Simulation summary

| crystal | space group | case | functional | remark | result | measured |
|---|---|---|---|---|---|---|
| DyPt2Si2 | #129 | - | GGA-PBEsol | doubtful | cell parameter along the c axis 9.763 angstrom | - |
| ReMoO6 | #123 | under biaxial strain of +1% in the (001) plane | GGA-PBEsol | - | mean atomic volume 13.7 Å³ per atom | - |
| LaCuAsCl | #160 | - | PBEsol0 | - | calculated Eg^dir 3.498 eV | - |
| Ba4SrCr5O14 | #164 | - | r²SCAN | - | maximum site-projected spin moment 2.750 Bohr magnetons | - |
| PdNiSi2 | #99 | pressurized to 3 GPa | GGA-PBEsol | without LO-TO splitting | highest Γ-point phonon frequency 401 1/cm | - |
| Cd6S2Se3Te | #156 | - | WC | - | calculated E_gap 0.00 eV | - |
| MoReS2Te2 | P3m1 | -0.8% uniaxial strain along [0001] | PBE+D3(BJ) | - | D(E) averaged from about 0.2 eV below to about 0.2 eV above EF 0.429 states/eV per atom; energy relative to the unstrained structure 0.318 meV atom⁻¹; axial stress under uniaxial loading (tensile positive) -0.600 GPa | - |
| RuNiSi | #216 | - | r²SCAN | - | mean atomic volume 13.7 Å³ per atom | - |
| MgGe2PbO5 | P3m1 | - | r2SCAN+rVV10 | doubtful: it relaxed to a cell whose proportions differ from the given one's by over 8% | E_form -1.18 eV atom⁻¹ | - |
| α-Ti | P63/mmc | +1.5% uniaxial strain along [11-20] | GGA-PBEsol | - | D(E) averaged from about 0.2 eV below to about 0.2 eV above EF 1.081 states/eV per atom; mean magnitude of the group velocity on the Fermi surface 2.733 10⁵ m/s; energy relative to the unstrained structure 1.163 meV atom⁻¹; axial stress under uniaxial loading (tensile positive) 1.689 GPa | - |
| monoclinic hafnium(IV) oxide | #14 | - | GGA-PBEsol | - | Voigt–Reuss–Hill shear modulus 104.8 GPa; Hill Young's modulus EH 268.2 GPa; energy relative to the fluorite phase -69.45 meV atom⁻¹; Hill-averaged Poisson ratio 0.280; aggregate compressional wave velocity VP 5.760 km/s | shear modulus 109.2 GPa (powder, sonic resonance at room temperature), Young's modulus 240 GPa (monoclinic, 298 K); HfO2 (phase not stated): Poisson's ratio 0.2 |
| double perovskite strontium magnesium molybdenum oxide | #87 | +1.2% axial strain in the [100] direction | PET-OMat-S (machine-learned potential) | - | mean atomic volume 12.8 Å³ per atom | unstrained Sr2MgMoO6 (P-1): volume 12.27 Å³/atom (diffraction) |
| ordered GeSe0.25S0.75 | #221 | - | GGA-PBEsol | - | crystallographic density Dx 4.915 g/cm3; unit cell dimension a 5.398 angstrom; mean distance d_avg of the 6 nearest atoms from the Ge site 2.699 angstrom | - |
| CoPtAl2 | #225 | - | optB88-vdW | - | lowest optical phonon frequency at Γ (imaginary shown as negative) 156.3 1/cm | - |
| ZrHfSiO6 | #3 | +4.5% axial strain in the [010] direction | r2SCAN0 | - | calculated Eg^dir 7.238 eV | - |
| Zr2VNb2N5 | #160 | - | WC | - | mean atomic volume 10.7 Å³ per atom | - |